DFT results

## orthorhombic ZrS2 (#29), -0.75% uniaxial strain along [100]
HSE06@PBE results
calculated lowest direct bandgap: 2.174 eV

## Ni3Ti-type Pd3Hf
r2SCAN meta-GGA results
a-axis lattice constant: 5.620 Å
unit cell dimension c: 9.228 Å
mass density: 13.10 g cm⁻³
mean NN distance: 2.795 Å
measured: a = 5.593, c = 9.193 Å (D0_24)

## Ba2SrNi2O6 (I4/mmm)
PBE+U results
volume per atom: 14.9 Å³/atom

## HfSe2, 2D sheet, on the lattice of HfS2
r2SCAN meta-GGA results
E_vac − E_VBM: 5.57 eV

## Ga2S3 (R-3c)
DFT (PBE) results
volume per atom: 18.7 Å³/atom
measured: Ga2S3 (Cc): volume 21.34 Å³/atom (294 K, diffraction)

## rhombohedral Ca2SeSO2 (#160)
AM05 results
volume per atom: 18.9 Å³/atom

## monoclinic V2NbSi6 (#12)
PET-MAD-S 1.6 (machine-learned potential) results
lowest optical-branch frequency at the BZ center (negative for an imaginary mode): 173.1 cm^-1

## Cd6S5Te (P3m1)
DFT (PBEsol) results
volume per atom: 26.2 Å³/atom

## hexagonal GaInSe2 (#187)
PBE+D3(BJ) results
mass density: 5.288 g cm⁻³
mean NN distance: 2.559 Å
a-axis lattice constant: 3.906 Å
unit cell dimension c: 16.28 Å
avg. NN distance at the Se site (3 neighbors): 2.574 Å

## rhombohedral InNaSe2 (#166), +1.2% uniaxial strain along [1-100]
PET-OMat-S+D3(BJ) (machine-learned potential) results
remark: without LO-TO splitting
top zone-centre optical mode: 203 cm^-1

## cubic AlSb, -3.6% biaxial strain in the (001) plane
GW (G₀W₀@PBE) results
calculated lowest direct bandgap: 2.186 eV
measured: unstrained AlSb (zincblende, F-43m): smallest direct gap 2.39 eV (0 K)

## rhombohedral SnSi4C3Ge2 (#160), at 2 GPa
DFT-LDA results
volume per atom: 14.8 Å³/atom

## D022 Al3Nb (#139), +3.6% uniaxial strain along [001], other dimensions held
DFT (PBEsol) results
D(E) averaged from about 0.2 eV below to about 0.2 eV above EF: 0.147 states/eV per atom
energy difference ΔE with respect to the unstrained lattice: 16.54 meV/atom
uniaxial stress (tension positive): 9.306 GPa

## monoclinic Al2CuPt (#10)
DFT (PBEsol) results
remark: without LO-TO splitting
top zone-centre optical mode: 365 cm^-1

## GaAl5N6 (P31m), +2% biaxial strain in the (11-20) plane, other dimensions held
HSE06@PBE results
calculated lowest direct bandgap: 4.607 eV

## In2GaAsN4 (I-4)
SevenNet-l3i5 (machine-learned potential) results
lowest optical-branch frequency at the BZ center (negative for an imaginary mode): 56.66 cm^-1

## monoclinic Ge3Si3N8 (#9), +2% biaxial strain in the (001) plane
DFT (PBEsol) results
remark: doubtful
direction-averaged hole mass mh (harmonic mean): 1.239 mₑ

## Hf2SSe2Te (P3m1), P3m1 order with 40% unlike pairs
PBE+D3(BJ) results
a-axis lattice constant: 3.709 Å
unit cell dimension c: 12.36 Å
mass density: 7.607 g cm⁻³
mean NN distance: 2.655 Å

## CdZnSeS (Pmm2), -1% biaxial strain in the (001) plane
DFT (PBE) results
energy difference ΔE with respect to the unstrained lattice: 1.106 meV/atom
average in-plane normal stress (+ tensile, − compressive): -0.615 GPa

## trigonal NbVN2 (#156)
PBE+SOC results
D(E) averaged from about 0.2 eV below to about 0.2 eV above EF: 0.554 states/eV per atom
mean magnitude of the group velocity on the Fermi surface: 2.659 10⁵ m/s

## trigonal W2S3Te (#164), P3m1 order with 5% unlike pairs
DFT-LDA results
remark: doubtful: the gap is so narrow that the bands may be inverted
direction-averaged hole mass mh (harmonic mean): 0.729 mₑ

## GeSi2O6 (C222)
mBJ results
average electron effective mass: 0.64 mₑ

## TiW3CN3 (P3m1)
DFT (PBE) results
remark: doubtful
D(E) averaged from about 0.2 eV below to about 0.2 eV above EF: 0.449 states/eV per atom
largest atomic spin magnetic moment: 0.357 μB

## InGa5As6 (Pmm2)
GFN1-xTB (tight binding) results
volume per atom: 24.2 Å³/atom